DFT results

LDA predicts that Pt_Al in MoSi2-type AlAu2 in #139 (1 in 9) has a density of states N(E) averaged over approximately E_F ± 0.4 eV of 0.279 states/eV per atom.
In experiments on bulk Ru (P63/mmc), the band gap is 0 eV (a metal, no gap). r2SCAN gives a (0001)-oriented surface of Ru in #166 (17.1 Å film) a theoretical energy gap of 0.00 eV.